{"formula": "Ba2SmInSe5", "sg": "Cmc21, #36", "experiment": "a = 4.287, b = 18.805, c = 13.25 Å (153 K, diffraction, on the paper's own axes)", "xc": "r²SCAN+rVV10", "lattice constant a [Å]": 4.302, "lattice parameter b [Å]": 18.905, "c-axis length [Å]": 13.325}
{"formula": "CeIn3", "sg": "Pm-3m, #221", "experiment": "a = 4.687 Å", "xc": "rVV10", "lattice constant a [Å]": 4.750}